Simulation summary

PBEsol gives PbSnS₂ (R3m) an atomic volume of 25 Å3/atom.
AM05 gives TaWNbRu (F4̄3m) an atomic volume of 16 Å3/atom.
SG4 gives Zr4Te3Se (C2) an atomic volume of 22 Å3/atom.
Measurements on HgO (Pnma) find a volume of 16.07 Å³/atom (diffraction). LDA predicts that montroydite (HgO) (Pnma) (remark: doubtful: it relaxed to a cell whose proportions differ from the given one's by over 8%) has an atomic volume of 14 Å3/atom.
SevenNet-0 (machine-learned potential) gives WC-type ZrSe an atomic volume of 20 Å3/atom.
LDA gives SnPbTe₂ (P4/mmm) an atomic volume of 31 Å3/atom.
PBEsol predicts that ScZnGaSi (Pmmm) has an atomic volume of 16 Å3/atom.
r2SCAN predicts that Sn₇Sb (I4̄2m) has an atomic volume of 28 Å3/atom.
optB88-vdW predicts that Pt₂S₂SeTe (P1) has an atomic volume of 21 Å3/atom.
AM05 predicts that NbRu4Zn2Ge (P4/mmm) has an atomic volume of 14 Å3/atom.
MACE-MPA-0 (machine-learned potential) predicts that PdFeOTe (P4/nmm) (remark: doubtful: this method may have relaxed the cell to another structure than the given one) has an atomic volume of 17 Å3/atom.
PBEsol predicts that KC₂N₂I (C2/m) has an atomic volume of 25 Å3/atom.
When Sb2Se3 (Pnma) is measured, the volume is 26.92 Å³/atom (diffraction). LDA gives orthorhombic Sb₂Se₃ an atomic volume of 26 Å3/atom.
When unstrained Ge (Fd-3m) is measured, the volume is 22.64 Å³/atom (298 K, diffraction). HSE12s gives 4H-Ge (biaxial ε∥ = +1.2%, (112̄0) plane) an atomic volume of 23 Å3/atom.
MACE-MPA-0 (machine-learned potential) gives Na₂YAgBr₆ (R3) an atomic volume of 34 Å3/atom.
PET-OMat-S (machine-learned potential) predicts that CuNiH₃ (Pm3̄m) has an atomic volume of 7 Å3/atom.
PBEsol gives K₂CdThTeS₃ (Pm) an atomic volume of 29 Å3/atom.
r²SCAN+SOC predicts that WRh₂Cu (Fmmm) has an atomic volume of 14 Å3/atom.
PBEsol gives SrMgIn₂Al (I4̄m2) an atomic volume of 26 Å3/atom.
r²SCAN+SOC predicts that CaInAlGe₂ (P3m1) has an atomic volume of 23 Å3/atom.
LDA predicts that B20 RuSi (biaxial ε∥ = -3%, (111) plane) has an atomic volume of 12 Å3/atom.
PBEsol predicts that HfTiGe2O8 (I-4) has an atomic volume of 10 Å3/atom.
TM gives BiSb (R3m) an atomic volume of 32 Å3/atom.
r2SCAN gives Y3MoRu4 (P4/mmm) an atomic volume of 18 Å3/atom.